Calculated properties

ordered GaP<sub>0.8</sub>As<sub>0.2</sub> [R3m] by HISS => computed band gap 2.26 eV [experiment: GaP0.8As0.2 (alloy, F-43m): band gap 2.06 eV (polycrystal, indirect, photovoltaic and luminescence)]
ordered Mg<sub>0.25</sub>Zn<sub>0.75</sub>Se<sub>0.5</sub>Te<sub>0.5</sub> [P3m1], biaxially strained by -2.4% in the (0001) plane by evGW@r²SCAN => computed band gap 2.25 eV
Sn2HfSiO8 [Cmmm] by HSE06 => computed band gap 4.09 eV
ordered Ga<sub>0.25</sub>Al<sub>0.75</sub>N [R3m] by GW (G0W0@PBE) => computed band gap 4.07 eV [experiment: Ga0.25Al0.75N (alloy, wurtzite, P63mc): band gap 5.25 eV (film, 300 K, deep-UV photoluminescence)]
Ca<sub>3</sub>STe<sub>2</sub> [I4/mmm] by HSE06 => computed band gap 2.43 eV
pyroxene-type BiGaO<sub>3</sub> by HSE06 => computed band gap 3.14 eV
Al3B3As4Sb2 [P3m1] by SCAN => computed band gap 0.00 eV
Ta<sub>2</sub>Mo<sub>2</sub>CN<sub>3</sub> [Pmm2] by r2SCAN => computed band gap 0.00 eV